Computed values

According to DFT (PBEsol), the (100) surface of Cd2HgSSe2 (Imm2) (8.5 Å film) has an average distance from each atom to its closest neighbor of 2.542 Å, a slab thickness between the outermost nuclei of 6.909 Å and a minimum interatomic distance of 2.471 Å.

According to HSE06@PBE, a nanosheet of GaS (R-3m) (1-layer) has a theoretical Eg (direct) of 3.575 eV. In the lab, GaS (3-layer polytype, R-3m) shows a band gap of 2.55 eV (film, room-temperature photoluminescence).

According to DFT (PBE), the point defect Cu_{Ge} in MoGeSi (I4mm) (11.1% Cu-doped) has a D(E) averaged from about 0.4 eV below to about 0.4 eV above EF of 0.324 states/eV per atom.

At the DFT (PBE) level, NbTaLiNaO₆ (R3) shows a hole eff. mass (directional harmonic avg.) of 2.992 m0 and a mixing energy relative to NaLiTa₂O₆ and NaLiNb₂O₆ in the R3 structure of 2.525 meV atom⁻¹.

At the DFT-LDA level, the (001) surface of SiGe (C2/c) (4.8 Å film, hydrogen-capped) shows a CBM depth below vacuum of 3.00 eV.

At the HSE06@PBE level, the zincblende GaP (110) surface (11.6 Å thin film) shows a CBM depth below vacuum of 3.97 eV. Measurements on it find an electron affinity of 3.74 eV ((110) face, photoemission ionisation energy less the band gap).

According to DFT (PBEsol), the VHfO₄ (100) surface (P-42₁m) (7.0 Å thin film) has an average distance from each atom to its closest neighbor of 1.871 Å, a slab thickness between the outermost nuclei of 6.677 Å and a minimum interatomic distance of 1.742 Å.

According to LAK, a nanosheet of InAl₅Te₃Se₃ (remark: doubtful) has a CBM depth below vacuum of 3.62 eV.

According to r2SCAN meta-GGA, the wurtzite AlP (10-10) surface (P6₃mc) (16.8 Å thin film) has a CBM depth below vacuum of 3.78 eV.

At the DFT (PBEsol) level, ordered Sc₀.₅In₀.₅N (P3m1) (remark: doubtful) shows a hole eff. mass (directional harmonic avg.) of 0.566 m0.

At the DFT (PBEsol) level, a sheet of Zr3Se2S4 shows a CBM depth below vacuum of 5.29 eV.

According to DFT (PBEsol), InSc₅N₆ (C2/m) (remark: without LO-TO splitting) has a highest phonon wavenumber at q = 0 (without LO–TO splitting) of 620 cm-1.

According to DFT-LDA, a neutral I vacancy in CsTlClI (P4mm) (32-atom cell) (remark: doubtful) has a net spin magnetization integrated over the cell of 0.473 μ_B and a maximum local spin moment of 0.082 μ_B.

According to DFT (PBEsol), AlInB2N4 (Cm) has a CBM effective mass of 0.29 m0.

At the PBE+D3(BJ) level, SnSSe (C2/m) shows an a-axis length of 13.48 Å, a lattice constant b of 3.757 Å, a c lattice constant of 6.489 Å, a crystallographic density Dx of 5.255 g/cm³, an average distance from each atom to its closest neighbor of 2.636 Å and a β (conventional cell) of 117.9 °.

At the MACE-MPA-0 (machine-learned potential) level, SnAl₂Ga₂O₈ (C2/m) shows a K0 of 145 GPa.

According to DFT-LDA, the point defect V_{Se}⁰ (site 2 of 3) in As₂Se₃ (C2/m) (30-atom supercell) has a theoretical largest gap near EF of 0.447 eV and a theoretical E_gap (HOMO-LUMO) of 0.447 eV. In the lab, undoped As2Se3 (amorphous) shows an optical gap of 1.8 eV (approximate).

At the DFT (PBE) level, Cs2GeCS (P-6m2) (remark: doubtful: it includes the strain energy of another functional's geometry) shows a heat of formation of 0.38 eV atom⁻¹.

According to LDA (VWN), a nanosheet of ZrTe₂ (P-3m1) (2-layer slab) has a D(E) averaged from about 0.2 eV below to about 0.2 eV above EF of 0.331 states/eV per atom.

According to DFT (PBE), ordered Al₀.₂₅Ga₀.₇₅H₃ (R-3m) has a heat of formation of 0.19 eV atom⁻¹.

At the DFT (PBEsol) level, the (0001) surface of rhombohedral YOF (R-3m) (12.5 Å film) shows a CBM depth below vacuum of 1.79 eV.

According to DFT-LDA, the (11-20) surface of SnGe3 (R3m) (8.3 Å film, hydrogen-capped) has an ionization potential (IP) of 4.50 eV.

According to DFT-LDA, the LaCeMg₂ (110) surface (Fm-3m) (5.4 Å thin film) (remark: doubtful) has a magnetization M of 0.17 μB/atom.

At the r2SCAN meta-GGA level, the ordered Zr₀.₂₅Ti₀.₇₅N (11-20) surface (R-3m) (6.1 Å thin film) (remark: doubtful: it includes the strain energy of another functional's geometry) shows an E_surf of 2.84 J/m2.